DFT results

GaTe [R3m] | r2SCAN+rVV10 | bulk modulus K: 26 GPa; vs expt.: GaTe (C2/m): bulk modulus = 30 GPa (lattice constants under pressure)
La₃PdZn₂ [P4/mmm] | r2SCAN | bulk modulus K: 56 GPa
ScTi2Al3 [Imma] | r2SCAN | bulk modulus K: 101 GPa
Zn2FeV3O11 [P-1] | r2SCAN+U | bulk modulus K: 133 GPa
Ni4Rh4Cu [I4/mmm] | r2SCAN | bulk modulus K: 217 GPa
La2Pd6P [R-3m] | r2SCAN | bulk modulus K: 125 GPa
Zr₈Pd₃In [P4/mmm] | r2SCAN | bulk modulus K: 120 GPa
Ti₆RuTe₂ [P6̄2m] | r2SCAN | bulk modulus K: 130 GPa
LiTlBr4 [I-4] | r2SCAN+rVV10 | bulk modulus K: 12 GPa
Sc5SiS5 [C2/m] | r2SCAN | bulk modulus K: 84 GPa
La₆BiP₂S₃ [C2/m] | r2SCAN+rVV10 | bulk modulus K: 75 GPa
La₂Sn₅Ge [I4mm] | r2SCAN | bulk modulus K: 52 GPa